Computed values

Al4P3As (Pmm2) / r2SCAN / formation energy per atom: -0.72 eV/atom
InGaScAlSe6 (Cm) / SevenNet-0 (machine-learned potential) / lowest Γ-point phonon frequency excluding acoustic modes (imaginary reported as negative): 46.28 cm⁻¹
tetragonal MnNb₂O₆ (P4₂/mnm, No. 136), fixed MgNb₂O₆ cell / PBEsol / avg. NN distance rNN: 1.990 Å / mean bond length between the Mn site and its 6 nearest neighbours: 2.090 Å
rhombohedral AuAlPI (R3m, No. 160) / PBE+D3(BJ) / density of states N(E) averaged over approximately EF ± 0.2 eV: 0.342 states/eV per atom / average vF: 4.912 10⁵ m/s
BaHfS3 (I4/mcm) / optB88-vdW / calculated minimum direct band gap: 1.376 eV
trigonal TaNbC (P3m1, No. 156) / RPBE (remark: doubtful: the k-mesh, or the interpolation on it, may be too coarse) / density of states N(E) averaged over approximately EF ± 0.2 eV: 0.271 states/eV per atom
monoclinic WMo₃STe₇ (Pm, No. 6) / rev-vdW-DF2 / mean atomic volume: 24.7 Å3/atom
hexagonal Mn₄HgPb (P6̄m2, No. 187), ε_biax = +1.2% in the (101̄0) plane / SevenNet-0 (machine-learned potential) / mean atomic volume: 18.4 Å3/atom
tetragonal CoPtAl₂ (P4/mmm, No. 123), ε_biax = -1% in the (001) plane / PBE / density of states N(E) averaged over approximately EF ± 0.2 eV: 0.346 states/eV per atom / average vF: 6.424 10⁵ m/s / spin polarisation in the vicinity of the Fermi level: 17.22 % / maximum local spin moment: 0.793 μ_B / total energy per atom referenced to zero strain: 1.569 meV/atom / mean in-plane stress (negative in compression): -1.803 GPa
RbLiF2 (C2/c), +2% uniaxial strain along [100] / PBEsol / electron effective mass m*: 0.54 m_e
orthorhombic In₂AsSb (Pmn2₁, No. 31) / PBE / energy difference ΔE with respect to the P3m1 ordered configuration: -6.516 meV/atom
rhombohedral InAl₃O₆ (R3, No. 146), fixed InGa₃O₆ cell / PBEsol / electron effective mass m*: 0.30 m_e
orthorhombic SrHfBi₂Sb₂ (Aem2, No. 39), ε_biax = +3% in the (100) plane / PBEsol / density of states N(E) averaged over approximately EF ± 0.4 eV: 0.564 states/eV per atom / mean in-plane stress (negative in compression): 2.822 GPa
cubic AsTe (Fm3̄m, No. 225) / WC / calculated energy band gap: 0.00 eV
hexagonal AlBNP (P6̄m2, No. 187) / PBE0 / calculated energy band gap: 1.91 eV
monoclinic TaNbO₅ (P2/m, No. 10), ε_biax = +0.75% in the (001) plane / PBEsol / electron effective mass m*: 1.25 m_e
hexagonal ZrWN₂ (P6̄m2, No. 187) / PBE / mean atomic volume: 11.3 Å3/atom
tetragonal CoNi₂Ge₆ (I4/mmm, No. 139) / PET-OMat-S (machine-learned potential) / VRH shear modulus G: 31.44 GPa / polycrystalline Young's modulus (Hill): 86.69 GPa / stiffness matrix element C11: 158.7 GPa / stiffness matrix element C12: 107.3 GPa / stiffness matrix element C13: 92.99 GPa / stiffness matrix element C33: 169.6 GPa
hexagonal Co₄InBi (P6̄m2, No. 187) / SCAN (remark: doubtful: the run may have ended in a false, metastable or unconverged electronic or spin state) / density of states N(E) averaged over approximately EF ± 0.2 eV: 1.421 states/eV per atom / spin polarisation in the vicinity of the Fermi level: -78.46 % / maximum local spin moment: 1.760 μ_B
Cs2AgTaS4 (Fddd), +3% uniaxial strain along [100], other dimensions held / AM05 / directionally averaged hole effective mass (harmonic mean): 1.710 m_e / total energy per atom referenced to zero strain: 4.886 meV/atom / tension-positive uniaxial stress: 1.515 GPa
trigonal Be₂BiCl (P3m1, No. 156) / LDA / density of states N(E) averaged over approximately EF ± 0.2 eV: 0.129 states/eV per atom
rhombohedral AgAlPt₃O₈ (R3m, No. 160), ε_biax = -1% in the (0001) plane / PBE / calculated minimum direct band gap: 1.052 eV
Pb2HfTiO6 (P4/mmm) / SevenNet-l3i5 (machine-learned potential) / formation energy per atom: -2.41 eV/atom
MnP-type PtGe (Pnma, No. 62), +1% biaxial (001) strain at constant perpendicular cell length / PBEsol / avg. NN distance rNN: 2.494 Å / distance from germanium to the closest atom in its first coordination shell: 2.494 Å / longest center-to-vertex distance in the Ge coordination polyhedron: 2.687 Å
orthorhombic Co₃Pd (Imm2, No. 44), uniaxial [100] strain of -1% / PBEsol / longest center-to-vertex distance in the Pd coordination polyhedron: 2.567 Å / average strain perpendicular to the loading direction: 0.289 %
monoclinic BaCaTi₂O₆ (Pm, No. 6), under an applied pressure of 4 GPa / PBEsol / unit cell dimension a: 3.870 Å / b-axis length: 5.517 Å / lattice parameter c: 5.547 Å / D_calc: 5.176 g/cc / avg. NN distance rNN: 2.030 Å / distance from titanium to the closest atom in its first coordination shell: 1.864 Å
triclinic Na₂LiNi₃O₆ (P1̄, No. 2), -4.5% biaxial (010) strain at constant perpendicular cell length / RPBE / total magnetic moment per atom: 0.25 μB/atom
cubic Pd₂AuAg (Fm3̄m, No. 225) / PET-MAD-S 1.6 (machine-learned potential) (remark: without LO-TO splitting) / highest optical phonon frequency at Γ: 170 cm⁻¹
Zr4NbN5 (I4/mmm) / PBEsol / D_calc: 7.607 g/cc / avg. NN distance rNN: 2.238 Å / unit cell dimension a: 3.192 Å / mean bond length between the Zr site and its 6 nearest neighbours: 2.260 Å
hexagonal TaW₂ReSe₈ (P6̄m2, No. 187) / LDA / total magnetic moment per atom: 0.00 μB/atom
tetragonal Al₃PAs₂ (I4̄m2, No. 119) / HSE06 / calculated energy band gap: 2.16 eV
trigonal Te (P3₁21, No. 152) / PBE / mean atomic volume: 35.0 Å3/atom [expt.: volume = 33.77 Å³/atom (diffraction)]